First-principles data

With DFT (r2SCAN), we obtain for cubic Ba1 Bi1 Lu1 O6 Sr1 (space group F-43m, cubic) a density of 7.694 g/cm³, a mean distance to the nearest neighbour of 2.271 Å, a lattice constant a of 8.474 Å, a mean distance from Ba to its 12 nearest neighbours of 2.996 Å and a mean distance from Sr to its 12 nearest neighbours of 2.996 Å.

With rigid-ion Morse (force field), we obtain for zinc(II) oxide (-0.5% [1-100] uniaxial strain) (remark: without LO-TO splitting) a highest zone-center phonon frequency of 660 cm-1. In experiments on ZnO (P63mc), the highest zone-centre phonon is 552 cm⁻¹ (the silent B1 mode, at 10 K, by inelastic neutron scattering, on a single crystal).